## ordered Hf$_{0.25}$Zr$_{0.75}$N (Cmmm, no. 65), +3.38% shear strain between [100] and [001]
DFT (r2SCAN) results
calculated E$_{g}$: 0.0 eV

## WTi$_{2}$CrN$_{4}$ (P-3m1, no. 164)
DFT-PBE results
remark: not the ground state
calculated E$_{g}$: 0.0 eV

## VZn$_{3}$ (Pm-3m, no. 221)
MACE-MPA-0 (machine-learned potential) results
bulk elastic modulus: 128 GPa

## gallium(III) phosphide (P-6m2, no. 187)
PET-MAD-S 1.6 (machine-learned potential) results
bulk elastic modulus: 88 GPa
experiment: GaP (F-43m): bulk modulus = 91.43 GPa

## Eu2Ni2Sn (P4/mbm)
PBE+U results
net magnetization: 2.8 Bohr magnetons per atom

## PtSSe, 2D form, +1% biaxial strain in its plane
DFT (LDA) results
EA: 4.7 eV

## ordered Hf$_{0.75}$Zr$_{0.25}$O$_{2}$ (P-4m2, no. 115), at 12 GPa
HSE06@PBE results
calculated E$_{g}$: 6.3 eV

## theta-tantalum mononitride, -4.5% biaxial strain in the (0001) plane
DFT-PBEsol results
a: 2.794 Å
c lattice constant: 2.929 Å
D$_{calc}$: 16.34 g cm⁻³
average nearest-neighbor distance ⟨d$_{NN}$⟩: 2.179 Å
minimum first-shell coordination distance d$_{min}$ of Ta: 2.179 Å
longest Ta bond length in the first coordination shell: 2.179 Å
experiment: TaN (WC type, P-6m2): a = 2.933, c = 2.864 Å (formed under pressure); unstrained TaN (ε, hexagonal, P-62m): density = 14.3 g/cm³

## GeSi$_{2}$O$_{6}$ (C2, no. 5), +1.5% shear strain between [100] and [010]
DFT-PBE results
remark: doubtful
hole effective mass (harmonic mean over directions): 3.435 m_e

## SnGe (Pm)
vdW-DF-cx results
volume: 30 Å³ per atom

## rhombohedral KAsF6 (R-3), +1.5% uniaxial strain along [11-20]
DFT-PBE results
c lattice constant: 7.390 Å
D$_{calc}$: 3.053 g cm⁻³
average nearest-neighbor distance ⟨d$_{NN}$⟩: 1.918 Å
minimum first-shell coordination distance d$_{min}$ of F: 1.776 Å
longest F bond length in the first coordination shell: 1.777 Å
average transverse strain: -0.454 %
experiment: unstrained KAsF6 (R-3): c = 7.32 Å (single crystal, single-crystal XRD)

## Heusler TaRu$_{2}$Al
DFT-PBE results
ΔE$_{f}$: -0.7 eV atom⁻¹